Simulation summary

Formula  Space group  Case  experimental value  Theory  Remark  Result
orthorhombic VTa₂NbS₈  Pmmm  biaxially strained by -3% in the (001) plane, cell otherwise fixed  -  PET-OMat-S (machine-learned potential)  -  strain energy 32.89 meV per atom; avg. in-plane stress (+ = tension) -9.536 GPa
NaInB2C2  P-3m1  at 1.5 GPa  -  PBEsol  -  relative change in volume ΔV/V0 -1.321 %
kesterite Cu₂ZnSnS₄  -  -  a = 5.434, c = 10.842 Å (kesterite, X-ray powder diffraction), density 4.49 g/cm³ (tetragonal)  PBE  -  lattice constant a 5.468 Å; lattice parameter c 10.94 Å; mass density 4.463 g/cc; avg. NN distance rNN 2.343 Å
monoclinic VSn₃S₆Se₂  P2/m  +1.6% isotropic strain within the (001) plane  -  LDA  -  magnetization M 0.06 μB per atom
orthorhombic YPb₂TaO₆  Amm2  -  -  PBE  -  electron effective mass m* 0.45 mₑ
hexagonal Cd₃PAs  P6̄m2  -  -  PBE+D3  -  density of states within about 0.2 eV of the Fermi energy 0.109 states/eV per atom
trigonal ordered Mg₀.₅Zn₀.₅Se  P3m1  -  -  MACE-MPA-0+D3(BJ) (machine-learned potential)  -  formation energy per atom -0.95 eV per atom
orthorhombic ordered In₀.₅Ga₀.₅Se₀.₂₅Te₀.₇₅  Fmm2  applied [010]–[100] shear of +5.4%  -  SevenNet-l3i5 (machine-learned potential)  -  strain energy 0.800 meV per atom; shear stress τ 0.247 GPa
orthorhombic Mn₅FeSn₂  Amm2  -  -  AM05  -  density of states within about 0.2 eV of the Fermi energy 0.880 states/eV per atom; spin polarisation of the electronic states near the Fermi level 27.43 %; maximum site-projected spin moment 1.719 μB
trigonal ordered In₀.₅Al₀.₅N  P3m1  -  -  PBEsol  -  wavenumber of the lowest-lying optical phonon at the Brillouin zone centre (negative if imaginary) 66.38 cm⁻¹
CrTe₂  -  atomically thin sheet, uniaxial ε = +0.8% along the shortest lattice translation  -  LDA  -  magnetization M 0.79 μB per atom
L10 MnPd  P4/mmm  -  volume 14.84 Å³/atom (diffraction)  PBE  not the ground state  cell volume per atom 15.2 Å³ per atom
trigonal ordered InSe₀.₅S₀.₅  P3m1  at 1.5 GPa  -  PBE+D3(BJ)  -  wavenumber of the lowest-lying optical phonon at the Brillouin zone centre (negative if imaginary) 26.67 cm⁻¹
tetragonal Cs₂FBr  P4/mbm  -  -  GW (G₀W₀@PBE)  -  calculated Eg^dir 6.564 eV
monoclinic ordered Hf₀.₅Ti₀.₅TaSi₄  Pm  -3.6% isotropic strain within the (001) plane  -  r2SCAN  -  longest center-to-vertex distance in the Ti coordination polyhedron 2.871 Å; lattice strain perpendicular to the (001) planes 3.566 %
monoclinic ordered ZrSb₁.₂₅P₀.₇₅  Pm  -  -  PET-OMat-S (machine-learned potential)  -  formation energy per atom -0.59 eV per atom
FeB-type TiSi  Pnma  +1.5% uniaxial strain along [001], other dimensions held  -  PBE  -  avg. NN distance rNN 2.502 Å; shortest Si–neighbor distance in the first coordination shell 2.416 Å; longest center-to-vertex distance in the Si coordination polyhedron 2.787 Å
hexagonal close-packed Os  -  uniaxial [112̄0] strain of +1%  -  PBEsol  without LO-TO splitting  top zone-centre optical mode 222 cm⁻¹
SnHf3O8  P3m1  -  -  LDA  -  lattice constant a 6.271 Å; lattice parameter c 10.23 Å; mass density 3.728 g/cc; avg. NN distance rNN 1.917 Å; shortest Hf–neighbor distance in the first coordination shell 1.913 Å; longest center-to-vertex distance in the Hf coordination polyhedron 1.924 Å
wurtzite CdSe  -  -  bulk modulus 53.2 GPa (ultrasonics)  PBEsol  -  bulk modulus B0 55 GPa
HgCdSe2  P3m1  -  -  Stillinger-Weber (force field)  -  single-crystal elastic constant C44 22.25 GPa; Hill-averaged Poisson ratio 0.297; longitudinal sound velocity vl (polycrystalline) 3.492 km/s; vt (polycrystal) 1.875 km/s; Debye temperature from elastic constants 205.5 K
hexagonal AgPtAu₂  P6̄m2  -  -  PBE  -  density of states within about 0.2 eV of the Fermi energy 0.375 states/eV per atom
rhombohedral PtCoOSe  R3m  uniaxial [112̄0] strain of +3%  -  PBE  -  average lateral strain -0.869 %
LiInO2  R-3m  +1.5% uniaxial strain along [0001], other dimensions held  -  PBE+D3(BJ)  -  wavenumber of the lowest-lying optical phonon at the Brillouin zone centre (negative if imaginary) 113.4 cm⁻¹